DFT results

Within HSE06+D3, of the electrons alone, at long wavelengths, 3R-molybdenum disulfide is found to have a birefringence of 1.221 and a refractive index of 3.470. Measurements on it find a refractive index of 4.12 (3-layer polytype, at 1520 nm, in the basal plane, s-SNOM imaging of waveguide modes). Measurements on MoS2 (layered, uniaxial, P63/mmc) find a size of the birefringence of 1.34 (at 1550 nm, optically negative, spectroscopic ellipsometry).
Al1 Li3 Sr1 Te4 [P$\bar{4}$3m] was studied in HSE, where its computed least direct gap equals 2.78 eV.
Within r²SCAN, distorted-rutile niobium dioxide [I4$_1$/a] is found to have a density of 5.88 g/cm³, an energy above competing phases of -20 meV/atom and a cohesive energy of 6.83 eV/atom. In experiments on NbO2 (I41/a), the density is 5.9 g/cm³ (single crystal, 293 K) and the cohesive energy is 6.9272 eV per atom (tetragonal, 0 K).
Within r²SCAN, Zn4N2BrCl [P21] is found to have a volume of 17.5 Å³ per atom.
Within r²SCAN, Ca2 Cd1 Ni1 [Cmcm] is found to have a mean ε2 of the transitions between bands from 800 to 2500 nm of 30.9, a mean absorption of a small sphere in water from 700 to 1350 nm of 7.4 μm² per μm³ and a mean absorption of a small sphere in water from 400 to 700 nm of 27.5 μm² per μm³.
Within an optimally tuned hybrid with spin-orbit coupling, CdTeO$_3$ (cadmium tellurite) [Pnma] is found to have a computed band gap of 4.51 eV. Experiment gives CdTeO3 (phase not stated) a band gap of 3.9 eV (direct).
Ho1 Lu3 [P6$_3$/mmc] (without spin polarization) was studied in r²SCAN, where its density equals 9.62 g/cm³ and its states at Fermi level equals 1.733 per eV per atom.
ordered GeTe$_{0.5}$Se$_{0.5}$ [R3m] was studied in r2SCAN+D4, where its net magnetic moment equals 0.00 μB per atom.
Cu1 Nb1 S5 Sn1 [P2$_1$/m] was studied in r2SCAN+rVV10, where its density equals 4.34 g/cm³, its energy above competing phases equals 43 meV/atom and its cohesive energy equals 4.43 eV/atom.
Within Boltzmann equation in PET-MAD, on a structure that the potential relaxed and DFT didn't, KAuO$_2$ (potassium aurate) [Cmcm] (temperature: 300) is found to have a share of the lattice thermal conductivity that is tunnelling between modes at 300 K by the Boltzmann equation in a learned potential of 4 %, a share of the heat-carrying phonons' scattering that is by four-phonon collisions at 300 K by the Boltzmann equation in a learned potential of 14 % and a free path beyond which half of the heat is carried at 300 K by the Boltzmann equation in a learned potential of 10.5 nm.
Within r2SCAN+rVV10, Br1 Cl1 F2 K2 [I4mm] is found to have a formation energy of -1.96 eV per atom.
Within r2SCAN+rVV10, Cs1 In1 Se2 [I4/mcm] is found to have a density of 5.15 g/cm³, an energy above competing phases of 31 meV/atom and a cohesive energy of 3.33 eV/atom.
Within r2SCAN, from the optical spectrum, RbPt4Si4 [I4/m] is found to have a plasma energy of the free electrons of 3.22 eV.
S4 Si1 Sr2 [P2$_1$] was studied in r2SCAN+rVV10, where its density equals 3.26 g/cm³ and its cohesive energy equals 4.84 eV/atom. Measurements on S4 Si1 Sr2 (monoclinic, P21/m) find a density of 3.23 g/cm³ (X-ray density).
Fe1 La2 Li1 O6 [R$\bar{3}$] was studied in r²SCAN, where its density equals 6.46 g/cm³, its energy above competing phases equals -73 meV/atom and its cohesive energy equals 5.89 eV/atom.
Within HSE, K$_2$Cr$_2$O$_7$ (potassium dichromate) [C2/m] is found to have a computed band gap of 4.10 eV.
As2 Cs1 Cu3 K2 [R$\bar{3}$m] was studied in r2SCAN+rVV10 with independent particles and HSE06's gap, where its electronic permittivity by independent particles equals 6.93, its spread of the onset of absorption between polarisations equals 0.28 eV, its limiting solar efficiency of a film 500 nm thick equals 21.9 % and its absorption coefficient at 589 nm equals 2.95 per μm.
Within isotropic Eliashberg theory in r2SCAN, Nb2 Ti1 [P$\bar{3}$m1] is found to have a superconducting temperature by isotropic Eliashberg theory of 18.2 K. Measurements on Nb2 Ti1 (Im-3m) find a superconducting temperature of 9.3 K.
As4 Sr2 Y5 [P$\bar{3}$m1] was studied in r²SCAN, where its volume equals 31.4 Å³ per atom.
I-copper tungsten sulfide [I$\bar{4}$2m] was studied in r2SCAN+D4, where its holes' least distance to the next band, among the states near their edge equals 0.01 eV, its hole mass in the lightest direction equals 1.13 mₑ, its hole mass in the heaviest direction equals 2.07 mₑ, its holes' distance to the next band at their edge equals 0.06 eV and its mean electron mass within the layers equals 1.05 mₑ.
Within r²SCAN, Pa1 Se1 [R$\bar{3}$m] (without spin polarization) is found to have a density of 10.92 g/cm³, a cohesive energy of 5.76 eV/atom and a states at Fermi level of 1.739 per eV per atom.
In1 Ni2 Sb1 [Pmma] was studied in r²SCAN, where its resistivity at 300 K of a square wire 8 nm wide in r2SCAN equals 17.0 μΩ cm.
vacancy-ordered double perovskite cesium hexabromopalladate(IV) was studied in r2SCAN+rVV10, where its field gradient Vzz at Br equals 56.23 10²¹ V/m², its asymmetry η of the gradient at Br equals 0.00, its quadrupole resonance frequency of ⁷⁹Br equals 209.87 MHz and its quadrupole coupling of ⁷⁹Br equals 419.73 MHz.
tolbachite (copper(II) chloride) [C2/m] was studied in r2SCAN+rVV10, where its net magnetic moment equals 0.00 μB per atom.